Cr2GeB (P63/mmc), (10-12) surface
functional: DFT (r2SCAN)
work function: 4.32 eV

orthorhombic LaYMgO4 (Pbcm, orthorhombic)
functional: DFT (r2SCAN)
formation energy: -3.45 eV per atom

monoclinic LiSi2O3N (201) (Pc, monoclinic)
functional: DFT (r2SCAN)
surface energy: 1.43 J/m²

orthorhombic CsFeMoO5 (Cmcm, orthorhombic)
functional: DFT (r2SCAN)
formation energy: -1.94 eV per atom

LaAl3 (P-62m)
functional: DFT (r2SCAN)
density: 3.96 g/cm³
cohesive energy: 4.13 eV/atom
states at Fermi level: 0.307 per eV per atom
experiment: LaAl3 (P63/mmc): density 4.12 g/cm³ (X-ray density)

triclinic AgGaSnO2 (P1, triclinic)
functional: r2SCAN+rVV10
magnetic moment: 0.00 μB per atom

Mn2Te2Se (P63/mmc)
functional: HSE06+D3
remark: the magnetic order is undecided
largest atomic moment: 4.27 μB
magnetisation: 0.83 T
lead of parallel spins over the best other order: 31 meV per magnetic atom

rhombohedral LaCu3AlTc3O12 (R-3, rhombohedral), element: Tc
functional: PBEsol+U+V
mean U by linear response: 4.80 eV
mean V to the ligands by linear response: 1.06 eV
d share of the valence-band top by PBEsol+U+V: 36 %

triclinic Ga2AlSbTe6 (P1, triclinic), no spin
functional: r2SCAN+rVV10
volume: 32.5 Å³ per atom

monoclinic C2NF3 (P21/c, monoclinic)
functional: HSE06+D3
magnetic moment: 0.00 μB per atom

SiB3N4 (R-3m)
functional: DFT (r2SCAN)
bulk modulus: 113 GPa

monoclinic BaCoTe3 (P21/c, monoclinic)
functional: DFT (r2SCAN)
remark: the magnetic order is undecided
magnetic moment: 0.20 μB per atom

SrCrTiO6 (P-1)
functional: DFT (r2SCAN)
volume: 13.1 Å³ per atom

orthorhombic CeNb2Sb4 (Cmmm, orthorhombic)
functional: r2SCAN+rVV10
volume: 26.8 Å³ per atom

cubic Ti3Ni8Zn5 (Pm-3m, cubic)
functional: DFT (r2SCAN)
formation energy: -0.35 eV per atom

Cs2SiH6 (Fm-3m)
functional: DFT (r2SCAN)
energy to give off H2: 0.68 eV per molecule
mass that the first step gives off as H2: 1.68 %

tetragonal Ru3GaGe2 (100) (P4/mmm, tetragonal)
functional: DFT (r2SCAN)
work function: 4.70 eV

orthorhombic Ni3Ga2As (001) (Pnma, orthorhombic), no spin
functional: DFT (r2SCAN)
work function: 4.69 eV

V9Mn12InGa2 (I4/mmm)
functional: DFT (r2SCAN)
bulk modulus: 97 GPa

monoclinic Pt3P7 (P21/c, monoclinic)
functional: r2SCAN+rVV10
formation energy: -0.69 eV per atom

rhombohedral aluminum fluoride (AlF3) (R3m, rhombohedral)
functional: hybrid DFT (HSE06)
calculated least direct gap: 8.52 eV
experiment: AlF3 (R-3c): band gap 11.0 eV (approximate value)

MnF3 (C2/c)
functional: HSE06+D3
calculated least direct gap: 3.63 eV
density: 3.70 g/cm³
energy above competing phases: -106 meV/atom
experiment: density 3.701 g/cm³ (monoclinic, VF3 type, powder, 291 K, X-ray diffraction)

orthorhombic magnesium cyanamide (MgCN2) (Cmcm, orthorhombic), no spin
functional: r2SCAN+rVV10
formation energy: -0.74 eV per atom
experiment: MgCN2 (R-3m): formation enthalpy -61 kcal/mol, or -0.661 eV/atom (298 K)

monoclinic iron monosilicide (FeSi) (P21/c, monoclinic)
functional: DFT (r2SCAN)
shear modulus: 141 GPa
Young's modulus: 342 GPa
experiment: FeSi (P213): shear modulus 116.5 GPa (ultrasonic interferometry with synchrotron X-rays), Young's modulus 310 GPa